{"formula": "Sr2OI2", "sg": "Ibam", "case": "+1% biaxial strain in the (100) plane", "xc": "PET-OMat-S+D3(BJ) (machine-learned potential)", "volume [Å3/atom]": 31, "measured": "unstrained Sr2OI2 (Ibam): volume 31.09 Å³/atom (173 K, diffraction)"}
{"formula": "In4NP3", "sg": "R3m, no. 160", "xc": "GFN1-xTB (tight binding)", "volume [Å3/atom]": 24}
{"formula": "barium palladium germanide (Ba2PdGe)", "sg": "Amm2, no. 38", "xc": "PBEsol", "volume [Å3/atom]": 31}
{"formula": "HfIn2Tl", "sg": "I-4m2", "xc": "HSE06", "volume [Å3/atom]": 23}
{"formula": "InGa2AlSb2As2", "sg": "Cm, no. 8", "case": "under uniaxial strain of -3% in the [001] direction", "xc": "HSE06", "volume [Å3/atom]": 27}
{"formula": "platinum mercury oxide (Pt3HgO6)", "sg": "Cmmm, no. 65", "xc": "r2SCAN", "volume [Å3/atom]": 12}
{"formula": "TiPd4 intermetallic", "sg": "I4/m, no. 87", "xc": "MACE-MPA-0 (machine-learned potential)", "volume [Å3/atom]": 15}
{"formula": "Ag7Sn", "sg": "Fm-3m", "case": "+0.5% biaxial strain in the (111) plane", "xc": "PBEsol", "volume [Å3/atom]": 17}
{"formula": "tin lead silicide (Sn2PbSi)", "sg": "P3m1, no. 156", "xc": "BEEF-vdW", "volume [Å3/atom]": 35}
{"formula": "half-Heusler ScRhTe", "xc": "PBEsol", "volume [Å3/atom]": 20}
{"formula": "LaLuS2", "sg": "R-3m", "xc": "PBEsol", "volume [Å3/atom]": 21}
{"formula": "SiC", "sg": "P-6m2, no. 187", "case": "under uniaxial strain of -0.5% in the [11-20] direction", "xc": "vdW-DF3-opt1", "volume [Å3/atom]": 14, "measured": "unstrained SiC (R3m): volume 10.33 Å³/atom (diffraction)"}
{"formula": "barium silver germanide (BaAg2Ge3)", "sg": "P6/mmm, no. 191", "xc": "r2SCAN", "volume [Å3/atom]": 22}
{"formula": "Na2ZnCl4", "sg": "Cmmm", "xc": "WC", "volume [Å3/atom]": 24}
{"formula": "tantalum molybdenum silicide (Ta2MoSi2)", "sg": "P4/mbm, no. 127", "xc": "PBEsol", "volume [Å3/atom]": 15}
{"formula": "scheelite-type BaWO4", "sg": "I41/a", "xc": "r2SCAN+rVV10", "volume [Å3/atom]": 17}
{"formula": "Hf2AlC MAX phase", "sg": "P6_3/mmc, no. 194", "xc": "PET-OMat-S (machine-learned potential)", "volume [Å3/atom]": 17}
{"formula": "Cu2YGaS4", "sg": "I-4", "xc": "MS0", "volume [Å3/atom]": 21}
{"formula": "WTi5C4Si2", "sg": "P3m1, no. 156", "xc": "SevenNet-l3i5 (machine-learned potential)", "volume [Å3/atom]": 12}
{"formula": "AlBAsSb", "sg": "Pmm2, no. 25", "xc": "r2SCAN", "volume [Å3/atom]": 21}
{"formula": "Mg2GeO4", "sg": "Imma, no. 74", "case": "under uniaxial strain of -1% in the [001] direction", "xc": "GAM", "volume [Å3/atom]": 11, "measured": "unstrained Mg2GeO4 (Fd-3m): volume 10.01 Å³/atom (diffraction)"}
{"formula": "Nb3Ir intermetallic", "sg": "Pm-3n, no. 223", "case": "+0.5% (001) biaxial strain", "xc": "AM05", "volume [Å3/atom]": 17, "measured": "unstrained Nb3Ir (Pm-3n): volume 16.89 Å³/atom (diffraction)"}
{"formula": "InAl2Sn", "sg": "Fm-3m", "xc": "MS-PBEl", "volume [Å3/atom]": 22}
{"formula": "hafnium tin antimonide (Hf2SnSb3)", "sg": "P-4m2, no. 115", "xc": "AM05", "volume [Å3/atom]": 23}
{"formula": "Li2MgHgBi2", "sg": "P-4m2", "xc": "PET-OMAD-S (machine-learned potential)", "volume [Å3/atom]": 26}
{"formula": "GeSi2", "sg": "P-3m1, no. 164", "case": "external pressure of 1 GPa", "xc": "r2SCAN", "volume [Å3/atom]": 21}
{"formula": "stannite Cu2HgSnTe4", "case": "+1.5% (001) biaxial strain", "xc": "LDA", "volume [Å3/atom]": 29}
{"formula": "HgZn4STe4", "sg": "R3m, no. 160", "case": "under uniaxial strain of -0.5% in the [1-100] direction", "xc": "HSE06", "volume [Å3/atom]": 28}
{"formula": "Pt2S3Te", "sg": "P3m1", "xc": "rVV10", "volume [Å3/atom]": 21}
{"formula": "cesium potassium gold selenide (CsKAu2Se2)", "sg": "Amm2, no. 38", "xc": "PET-MAD-S 1.6 (machine-learned potential)", "volume [Å3/atom]": 34}
{"formula": "half-Heusler ScPdSb", "sg": "F-43m, no. 216", "case": "+1.5% (001) biaxial strain", "xc": "r2SCAN", "volume [Å3/atom]": 22}
{"formula": "Ge2BiSbSe6", "sg": "R3, no. 146", "xc": "rVV10", "volume [Å3/atom]": 28}